We ran HSEsol on tetragonal SiS<sub>2</sub> (I-42d) (in the GeS<sub>2</sub> lattice) and found that its calculated energy band gap is 4.24 eV.
When WMoGeSi3 (P4mm) is calculated with LAK, the calculated energy band gap is 0.00 eV.
When hexagonal Fe<sub>4</sub>SeTe<sub>3</sub> (P-6m2) is calculated with r2SCAN, the calculated energy band gap is 0.00 eV.
Experimentally, unstrained BN (phase not stated) has a band gap of 6.0 eV (indirect). When w-BN (P63mc) (+1.2% biaxial strain in the (0001) plane) is calculated with HSE06, the calculated energy band gap is 6.74 eV.
We ran HSEsol on orthorhombic BaSrSnTiO<sub>6</sub> (Pmm2) and found that its calculated energy band gap is 4.30 eV.
In the lab, unstrained BaSiN2 (Cmce) shows an optical gap of 4.1 eV (roughly, at an unstated temperature). When BaSiN2 (P3m1) (on the lattice of PbSiN2) is calculated with HSE06, the calculated energy band gap is 0.72 eV.
We ran HSE06@PBE on trigonal Zn<sub>2</sub>SSe (P3m1) (-4.5% biaxial strain in (0001), no Poisson relaxation) and found that its calculated energy band gap is 2.75 eV.
Experiment gives unstrained NaBiTi2O6 (alloy, R3c) a band gap of 3.26 eV (diffuse reflectance). When monoclinic NaBiTi<sub>2</sub>O<sub>6</sub> (C2/m) (+2% (100) biaxial strain) is calculated with r2SCAN, the calculated energy band gap is 3.15 eV.
When tetragonal SrAg<sub>2</sub>As<sub>2</sub> (P4/nmm) (in the SrPt<sub>2</sub>As<sub>2</sub> lattice) is calculated with MS2, the calculated energy band gap is 0.00 eV.
When rhombohedral BiFeO3 (R3c) (+1.5% biaxial strain in the (0001) plane) is calculated with PBE+U, the calculated energy band gap is 2.10 eV.
When monoclinic W<sub>3</sub>MoO<sub>12</sub> (Cm) is calculated with r2SCAN, the calculated energy band gap is 1.51 eV.
When monoclinic AlBN<sub>2</sub> (Pm) (+2.4% (001) biaxial strain) is calculated with HSE06@PBE, the calculated energy band gap is 2.91 eV.